First-principles data

crystal	space group	system	measured	functional	calculated lowest direct band-gap energy E_dir [eV]
ε-InSe	P-6m2	-3% uniaxial strain along [0001]	unstrained InSe (P-6m2): band gap 1.31 eV (4 K, near-band-edge photoluminescence peak)	M06-HF	5.634